monoclinic TiZrMoSi₆ (space group P2, monoclinic)
functional: PBEsol
average volume per atom: 14 Å3/atom

trigonal Ce₂YScO₆ (space group P3m1, trigonal), at 6 GPa
functional: PBEsol
average volume per atom: 13 Å3/atom

indium(III) nitride, +0.75% biaxial strain in the (10-10) plane
functional: PBEsol
average volume per atom: 16 Å3/atom
experiment: unstrained InN (P63mc): volume = 15.39 Å³/atom (diffraction)

hexagonal NbWS₄ (space group P6̄m2, hexagonal)
functional: PBE+D3(BJ)
average volume per atom: 18 Å3/atom

tetragonal Lu₂PdGa₈ (space group P4/mmm, tetragonal)
functional: r2SCAN
average volume per atom: 18 Å3/atom

tetragonal ordered Sn₀.₅Ge₀.₂₅Si₀.₂₅O₂ (space group P4̄m2, tetragonal)
functional: rigid-ion Morse (force field)
average volume per atom: 24 Å3/atom

CdHgSe2 (space group P-4m2)
functional: Stillinger-Weber (force field)
average volume per atom: 28 Å3/atom

NiAs-type BaO (space group P63/mmc), -1% biaxial strain in the (0001) plane
functional: PBE
average volume per atom: 21 Å3/atom

trigonal Ti₃GeO₈ (space group P3m1, trigonal), +2% biaxial strain in the (11-20) plane
functional: PBEsol
average volume per atom: 24 Å3/atom

orthorhombic AuCuAl₄ (space group Cccm, orthorhombic), -1.2% uniaxial strain along [100]
functional: EAM (force field)
average volume per atom: 17 Å3/atom

tetragonal TiNiSi₂ (space group P4/mmm, tetragonal)
functional: PBEsol
average volume per atom: 12 Å3/atom

trigonal ordered W₀.₅Mo₀.₅S₁.₅Se₀.₅ (space group P3m1, trigonal)
functional: rev-vdW-DF2
average volume per atom: 19 Å3/atom